Crystal & Space group & Case & Functional & Remark & Result & observed \\
\hline
ordered Al$_{0.5}$In$_{1.5}$CO & P3m1, No. 156 & - & DFT-PBEsol & - & density 5.821 g/cm³; mean distance to the nearest neighbour 2.089 Å; lattice constant a 3.573 Å; lattice constant c 11.03 Å; mean distance from In to its 4 nearest neighbours 2.180 Å; mean distance from Al to its 4 nearest neighbours 2.073 Å & - \\
TaSiC$_{2}$ & P6$_{3}$mc, No. 186 & neutral point defect Si$_\text{Ta}$, 32 atoms per supercell & DFT-PBE & - & density of states within about 0.4 eV of the Fermi level 0.324 states/eV per atom & - \\
Co4NiSi10 & C2/m & neutral Si interstitial, 45-atom cell & vdW-DF-cx & - & density of states within about 0.4 eV of the Fermi level 0.231 states/eV per atom & - \\
ordered In$_{0.5}$Ga$_{0.5}$Se$_{0.75}$Te$_{0.25}$ & P3m1, No. 156 & neutral point defect V$_\text{Se}$ (site 2 of 3), -3% biaxial strain in the (0001) plane of the ordered structure, 32-atom supercell, referenced to the pure elements & PET-OMat-S+D3(BJ) (machine-learned potential) & - & defect formation energy 1.84 eV & - \\
ordered YSc$_{0.5}$In$_{0.5}$N$_{2}$ & I$\bar{4}$m2, No. 119 & neutral point defect V$_\text{N}$ (next to 2 In, 1 Sc and 3 Y), 32-atom cell, μ$_{i}$ = μ$_{i}$(pure element) & r2SCAN+rVV10 & doubtful: it includes the strain energy of another functional's geometry & defect formation energy 2.84 eV & - \\
PtNiSi2 & Pmn21 & (100) surface, 5.3 Å film & DFT-PBE & - & surface energy 1.54 J/m² & - \\
ordered MoS$_{1.5}$Se$_{0.5}$ & Pm, No. 6 & 2D sheet, 2 monolayers & r2SCAN+D3(BJ) & - & hole mass (harmonic mean over directions) 1.119 m_e & - \\
spinel Ga$_{2}$ZnO$_{4}$ & Fd$\bar{3}$m, No. 227 & neutral point defect V$_\text{Zn}$, 28-atom cell, μ$_{i}$ = μ$_{i}$(pure element) & PBEsol+D3 & doubtful: it includes the strain energy of another functional's geometry & defect formation energy 7.19 eV & - \\
WMoTe4 & Pmn21 & sheet, 2 layers & PBE+D3(BJ) & - & work function 4.40 eV & - \\
LaIn3 & Pm-3m & - & DFT-PBE & - & lattice constant a 4.797 Å; density 7.269 g/cm³; mean distance to the nearest neighbour 3.392 Å; shortest distance between two atoms 3.392 Å & a = 4.739 Å \\
Al$_{3}$Pt$_{2}$ & P$\bar{3}$m1, No. 164 & - & DFT-PBEsol & - & density of states within about 0.4 eV of the Fermi level 0.189 states/eV per atom & - \\
IrPt & R$\bar{3}$m, No. 166 & (11$\bar{2}$0) slab, t$_{film}$ = 8.2 Å & DFT-PBEsol & - & mean distance to the nearest neighbour 2.628 Å; distance between the film's outermost nuclei 6.784 Å; shortest distance between two atoms 2.577 Å & - \\